beta-HfB2O5 by r²SCAN → pressure shift rate of the highest-frequency vibrational mode 5.0 cm-1/GPa, mode Grüneisen parameter γ of the highest optical phonon 1.03, γ_min for phonon modes with ω ≥ 50 cm-1 0.01, bulk modulus B 237 GPa [measured: bulk modulus 223 GPa (single crystal, synchrotron single-crystal X-ray diffraction in a diamond anvil cell)]
strontium yttrate (SrY2O4) in Cmcm, No. 63 by r²SCAN → pressure shift rate of the highest-frequency vibrational mode 6.2 cm-1/GPa, mode Grüneisen parameter γ of the highest optical phonon 1.32, γ_min for phonon modes with ω ≥ 50 cm-1 0.72, bulk modulus B 128 GPa
Ba2SiS4 in Pnma by r2SCAN+rVV10 → pressure shift rate of the highest-frequency vibrational mode 10.0 cm-1/GPa, mode Grüneisen parameter γ of the highest optical phonon 0.73, γ_min for phonon modes with ω ≥ 50 cm-1 -0.1, bulk modulus B 41 GPa
DyCo2Ge2 in I4/mmm, No. 139 by r²SCAN → pressure shift rate of the highest-frequency vibrational mode 4.0 cm-1/GPa, mode Grüneisen parameter γ of the highest optical phonon 1.67, γ_min for phonon modes with ω ≥ 50 cm-1 1.4, bulk modulus B 124 GPa
ZrMo2O8 in C2/m by r2SCAN+rVV10 → pressure shift rate of the highest-frequency vibrational mode -2.1 cm-1/GPa, mode Grüneisen parameter γ of the highest optical phonon -0.04, bulk modulus B 21 GPa [measured: bulk modulus 19.1 GPa (δ)]
θ-tantalum(III) nitride in P-6m2, No. 187 by r²SCAN → pressure shift rate of the highest-frequency vibrational mode 3.5 cm-1/GPa, mode Grüneisen parameter γ of the highest optical phonon 2.27, γ_min for phonon modes with ω ≥ 50 cm-1 1.7, bulk modulus B 359 GPa [measured: bulk modulus 369 GPa (powder, synchrotron XRD in a diamond anvil cell to 41 GPa)]
Tm4RhIn in F-43m, No. 216 by r²SCAN → pressure shift rate of the highest-frequency vibrational mode 2.8 cm-1/GPa, mode Grüneisen parameter γ of the highest optical phonon 1.30, γ_min for phonon modes with ω ≥ 50 cm-1 0.6, bulk modulus B 71 GPa
La3B2N4 in Immm, No. 71 by r²SCAN → pressure shift rate of the highest-frequency vibrational mode 4.5 cm-1/GPa, mode Grüneisen parameter γ of the highest optical phonon 0.60, γ_min for phonon modes with ω ≥ 50 cm-1 0.29, bulk modulus B 142 GPa
La3Cu4P4O2 in I4/mmm by r²SCAN → pressure shift rate of the highest-frequency vibrational mode 3.5 cm-1/GPa, mode Grüneisen parameter γ of the highest optical phonon 0.75, γ_min for phonon modes with ω ≥ 50 cm-1 0.75, bulk modulus B 95 GPa
scheelite-type BaMoO4 in I41/a by r²SCAN → pressure shift rate of the highest-frequency vibrational mode 3.8 cm-1/GPa, mode Grüneisen parameter γ of the highest optical phonon 0.26, γ_min for phonon modes with ω ≥ 50 cm-1 -0.38, bulk modulus B 63 GPa [measured: bulk modulus 56 GPa (scheelite, high-pressure synchrotron powder X-ray diffraction)]
ScFe6Ge4 in R-3m by r²SCAN → pressure shift rate of the highest-frequency vibrational mode 3.7 cm-1/GPa, mode Grüneisen parameter γ of the highest optical phonon 1.58, γ_min for phonon modes with ω ≥ 50 cm-1 0.8, bulk modulus B 139 GPa
bismuth disulfide (BiS2) in C2/m, No. 12 by r2SCAN+rVV10 → pressure shift rate of the highest-frequency vibrational mode 5.9 cm-1/GPa, mode Grüneisen parameter γ of the highest optical phonon 0.39, γ_min for phonon modes with ω ≥ 50 cm-1 -0.7, bulk modulus B 33 GPa [measured: bulk modulus 35.5 GPa (monoclinic high-pressure phase, powder XRD in diamond anvil cell)]